{"formula": "NiCuSbAs", "sg": "P3m1", "xc": "PET-OMat-S (machine-learned potential)", "formation energy [eV/atom]": -0.12}
{"formula": "gray arsenic", "xc": "PBE+D3(BJ)", "volume [Å³/atom]": 20.9, "observed": "volume 21.52 Å³/atom (299 K, diffraction)"}
{"formula": "Cs2Sr2Cl3I3", "sg": "#115", "xc": "DFT-PBEsol", "theoretical band gap [eV]": 3.90}
{"formula": "Hg2SnSe4", "sg": "I-4", "xc": "DFT-PBEsol", "formation energy [eV/atom]": -0.26}
{"formula": "InGa2AlO6", "sg": "#8", "case": "biaxially strained by -1.6% in the (001) plane", "xc": "DFT-PBE", "energy relative to the unstrained cell [meV/atom]": 5.498, "mean in-plane stress, positive in tension [GPa]": -4.734}
{"formula": "CdPtH6", "sg": "#148", "xc": "SevenNet-l3i5 (machine-learned potential)", "remark": "without LO-TO splitting", "highest zone-center phonon frequency [cm-1]": 1795}
{"formula": "W2Mo2BP", "sg": "#4", "case": "+0.5% uniaxial strain parallel to [100]", "xc": "PET-MAD-S 1.6 (machine-learned potential)", "volume [Å³/atom]": 14.1}
{"formula": "Sn2PtS4Se2", "sg": "#156", "case": "under 4 GPa", "xc": "PBE+D3(BJ)", "lattice constant a [Å]": 3.674, "lattice constant c [Å]": 15.28, "density [g/cm³]": 6.683, "mean distance to the nearest neighbour [Å]": 2.539, "shortest distance from Sn to its first shell of neighbours [Å]": 2.562, "longest distance from Sn to its first shell of neighbours [Å]": 2.662}
{"formula": "WMoS2Te2", "sg": "#187", "xc": "PBE+D3(BJ)", "lowest optical phonon at the zone centre (negative if imaginary) [cm⁻¹]": 35.04}
{"formula": "ordered Ga0.75Al0.25Sb", "sg": "#156", "xc": "DFT-PBE", "formation energy [eV/atom]": -0.15}
{"formula": "Y3CF5", "sg": "#189", "xc": "DFT-PBEsol", "formation energy [eV/atom]": -2.88}
{"formula": "Li2CdMn3O8", "sg": "#166", "xc": "DFT-PBE", "elastic constant C33 [GPa]": 123.5, "elastic constant C44 [GPa]": 26.47, "largest spin moment on one atom [μB]": 2.473}
{"formula": "K2AgLuCl6", "sg": "#225", "xc": "DFT (r2SCAN)", "volume [Å³/atom]": 28.9}
{"formula": "PbCdSeTe", "sg": "#160", "xc": "PET-MAD-S 1.6 (machine-learned potential)", "lowest optical phonon at the zone centre (negative if imaginary) [cm⁻¹]": 52.40}
{"formula": "delafossite AgTaN2", "xc": "DFT-PBE", "theoretical smallest direct gap [eV]": 1.240}
{"formula": "rhombohedral BiAlO3", "xc": "DFT (LDA)", "formation energy [eV/atom]": -2.29}
{"formula": "Sn3CGe2", "sg": "#119", "xc": "DFT-PBE", "density of states within about 0.2 eV of the Fermi level [states/eV per atom]": 0.180}
{"formula": "AlInGa2S6", "sg": "#146", "case": "biaxially strained by +2.4% in the (0001) plane", "xc": "DFT-PBEsol", "theoretical smallest direct gap [eV]": 0.954}
{"formula": "PbSiCSn", "sg": "#156", "xc": "MACE-MPA-0 (machine-learned potential)", "volume [Å³/atom]": 20.1}
{"formula": "Ti3Co3SiGe2", "sg": "P-62c", "xc": "DFT-PBEsol", "remark": "doubtful: it includes the strain energy of another functional's geometry", "energy relative to the P-6 order [meV/atom]": 2.569}
{"formula": "NaF2", "case": "2D sheet", "xc": "DFT-PBEsol", "remark": "doubtful", "lattice constant a [Å]": 4.086}
{"formula": "ZnSe", "sg": "P63mc", "case": "on the lattice of ZnS", "xc": "Stillinger-Weber (force field)", "bulk modulus [GPa]": 240, "observed": "unstrained ZnSe (zincblende, F-43m): bulk modulus 62 GPa (ultrasonic)"}
{"formula": "rocksalt lanthanum phosphide", "xc": "DFT (LDA)", "shear modulus (Hill average) [GPa]": 49.42, "Young's modulus (Hill average) [GPa]": 123.8, "elastic constant C11 [GPa]": 193.8, "elastic constant C12 [GPa]": 27.83, "elastic constant C44 [GPa]": 34.45}
{"formula": "CoNi2RhAl4", "sg": "Fmm2", "xc": "PET-OMat-S (machine-learned potential)", "formation energy [eV/atom]": -0.72}